Computed values

Crystal & Space group & Case & experiment & Theory & Remark & Calculated maximum gap around the Fermi energy [eV] & Calculated energy gap between occupied and unoccupied states [eV] \\
\hline
HgGaAlTe4 & No. 82 & Si_{Al}, 1-in-5 replacement & - & r2SCAN+D3(BJ)-ATM & - & 1.301 & 0.000 \\
BaCu2O2 & No. 141 & - & - & HSE & - & 2.603 & 2.603 \\
Na4MgSi2Se6 & No. 5 & - & band gap 2.85 eV (UV-vis-NIR diffuse reflectance) & r²SCAN & - & 3.294 & 3.294 \\
Ba2CaS3 & No. 164 & - & - & mBJ & - & 3.233 & 3.233 \\
Zn6S2SeTe3 & Cm & - & - & DD-PBE0+SOC & - & 1.436 & 1.436 \\
ordered AlP0.8As0.2 & No. 8 & neutral V_{Al} (site 1 of 5), periodic cell with 50 atoms & - & GGA-PBEsol & doubtful: the moment doesn't fit the electron count, so bands are partly filled on this k-mesh & 0.769 & 0.000 \\
ordered Cs1.5Na1.5As & No. 166 & - & - & RS-DDH & - & 1.014 & 1.014 \\
AlSeO4F & No. 2 & neutral V_{F}, periodic cell with 28 atoms & - & WC & doubtful: the cell, or its vacuum, may be too small for this result & 1.220 & 0.397 \\